MACE-MPA-0 (machine-learned potential) gives Ge₂NiPd in Pmn2₁, No. 31 a frequency of the lowest Γ-point optical mode (negative values denote imaginary frequencies) of 78.09 cm⁻¹.
LDA predicts that FeLa₂O₆Sc in P4/mmm, No. 123 (on the lattice of La2FeAlO6) has an electronic DOS in a window of about ±0.2 eV centered on the Fermi energy of 0.304 states/eV per atom, a degree of spin polarisation around EF of -72.47 % and a max. atomic spin moment ms of 1.430 Bohr magnetons.
When unstrained CuGaSSe (I-42d) is measured, the optical gap is 1.92 eV (absorption). PBE predicts that CuGaSSe in P3m1, No. 156 (+1% biaxial strain in the (11-20) plane) has a calculated band gap of 0.00 eV.
PBE+D3(BJ) gives ReTe₄W in Cm, No. 8 (at 3 GPa) an electronic DOS in a window of about ±0.2 eV centered on the Fermi energy of 0.414 states/eV per atom.
PET-OMat-S (machine-learned potential) gives Cd₄Hg₂S₃Se₃ in P3m1, No. 156 an elastic stiffness constant C44 of 13.61 GPa, a Poisson's ratio (Hill) of 0.353, a vL (polycrystal) of 3.421 km/s, an aggregate shear-wave velocity VS of 1.631 km/s and a Debye temperature from elastic wave velocities of 179.3 K.
WC gives O₃PdSr₂ in Immm, No. 71 (+2% uniaxial strain along [001]) a frequency of the lowest Γ-point optical mode (negative values denote imaginary frequencies) of -127.7 cm⁻¹.
r2SCAN predicts that CNTi₂ in P4/mmm, No. 123 (+1% uniaxial strain along [100]) has a DOS at the Fermi level of 0.307 states/eV per atom, a mean carrier speed at the Fermi energy of 6.238 10⁵ m/s, an energy difference ΔE with respect to the unstrained lattice of 1.530 meV per atom and a σ_uniaxial (tensile > 0) of 4.947 GPa.
revTPSS predicts that SnGeSb2TeSe4 in Cm (remark: doubtful: the gap is so narrow that the bands may be crossed or inverted) has a calculated minimum direct band gap of 0.203 eV.
rVV10 predicts that Ruddlesden-Popper O₄Sr₂Zr in I4/mmm, No. 139 (at 12 GPa) has a calculated band gap of 3.37 eV.
PBEsol predicts that N₂TaV in P6̄m2, No. 187 (at 12 GPa) has a volume per atom of 9.3 Å3/atom.
When O2Ru (tetragonal, P42/mnm) at ambient pressure is measured, the density is 6970 kg/m³ (298 K). PBEsol gives O₂Ru in Pa3̄, No. 205 (at 3 GPa) a crystallographic density Dx of 7.971 g/cm3, a ⟨dNN⟩ of 1.967 Å and a closest interatomic contact involving ruthenium of 1.967 Å.
In the lab, SSn (Pnma) shows a bulk modulus of 36.6 GPa (synchrotron powder XRD under pressure). r2SCAN predicts that rock-salt SSn in Fm3̄m, No. 225 (on the lattice of PbS) has a compression modulus of 42 GPa.
PET-OMat-S (machine-learned potential) predicts that MoO₉Se₂ in Cmmm, No. 65 has a compression modulus of 121 GPa.
As measured, BiFeO3 (perovskite) has a saturation moment per atom of 0.01 μB (in a saturating field, 5 K, weak ferromagnetism of canted antiferromagnet, epitaxial film, SQUID magnetometry). PBE predicts that BiFeO₃ in R3c, No. 161 (-0.5% biaxial strain in the (0001) plane) (remark: not the ground state) has a net magnetic moment μ of 0.80 μB/atom.
PBEsol predicts that HgZn3S2Te2 in P3m1 (-2% biaxial strain in the (0001) plane) has a calculated band gap of 0.00 eV.
PET-OMat-S (machine-learned potential) gives GeO₆Si₂ in C222, No. 21 (-1% uniaxial strain along [100]) a volume per atom of 14.8 Å3/atom.
PBEsol gives BaHfO₆SrTi in Pmmm, No. 47 (+0.75% uniaxial strain along [001]) a volume per atom of 13.2 Å3/atom.
PBEsol predicts that BaCaO₆Ti₂ in I4̄2m, No. 121 (+1.2% biaxial strain in the (100) plane) has a volume per atom of 12.1 Å3/atom.
optB88-vdW gives Hf₂N₄NbTi in Pmn2₁, No. 31 (+2% biaxial strain in the (001) plane) an electronic DOS in a window of about ±0.4 eV centered on the Fermi energy of 0.388 states/eV per atom.
PBEsol predicts that N₅Sc₄Y in I4/mmm, No. 139 (-1% uniaxial strain along [001]) has an electronic DOS in a window of about ±0.2 eV centered on the Fermi energy of 0.029 states/eV per atom, an energy difference ΔE with respect to the unstrained lattice of 1.467 meV per atom and a σ_uniaxial (tensile > 0) of -3.872 GPa.
PBE gives AlGa₅PSb₅ in Cm, No. 8 a crystallographic density Dx of 4.945 g/cm3, a ⟨dNN⟩ of 2.594 Å, a lattice constant a of 16.02 Å, a cell parameter along the b axis of 4.305 Å, a unit-cell parameter c of 10.28 Å and a conventional unit-cell parameter β of 105.9 deg.
PBE+U predicts that AgO₈V₅ in Pmna, No. 53 has a lattice constant a of 6.231 Å, a cell parameter along the b axis of 6.221 Å and a unit-cell parameter c of 8.565 Å.
r2SCAN+D4 predicts that Ga₂SeTe in P3̄m1, No. 164 (-2.4% uniaxial strain along [0001]) has an energy difference ΔE with respect to the unstrained lattice of 1.459 meV per atom and a σ_uniaxial (tensile > 0) of -0.779 GPa.
vdW-DF-cx gives a two-dimensional structure of Ga₂SSe (+4% biaxial strain in its plane) (remark: doubtful) a conduction band minimum below the vacuum level of 4.65 eV.
LDA gives LaO₃Sc in P3m1, No. 156 a heat of formation of -3.63 eV per atom.
r2SCAN+rVV10 gives a sheet of CrBr3 (+1.5% biaxial strain in its plane) a max. atomic spin moment ms of 3.021 Bohr magnetons.
PBE gives BGaIn₂P₄ in Pm, No. 6 (+3% shear strain between [010] and [001]) an energy difference ΔE with respect to the unstrained lattice of 1.852 meV per atom and a τ of 0.946 GPa.
HSEsol gives CuGaSTe in I212121 (-2.4% biaxial strain in the (010) plane) a calculated band gap of 1.17 eV.
LDA predicts that GaNbS₄ in P2/m, No. 10 (remark: doubtful: it includes the strain energy of another functional's geometry) has a heat of formation of -0.81 eV per atom.
PET-OMat-S (machine-learned potential) predicts that AuAgZn6 in R-3m (at 7.5 GPa) has a volume per atom of 14.5 Å3/atom.
PBEsol predicts that F₅Li₃Na₂ in I4/mmm, No. 139 (-1.5% biaxial strain in the (001) plane) has an energy difference ΔE with respect to the unstrained lattice of 1.809 meV per atom and an average in-plane normal stress (+ tensile, − compressive) of -1.929 GPa.
EAM (force field) gives hcp Cu (+1% uniaxial strain along [11-20]) (remark: without LO-TO splitting) a highest optical phonon frequency at Γ of 255 cm⁻¹.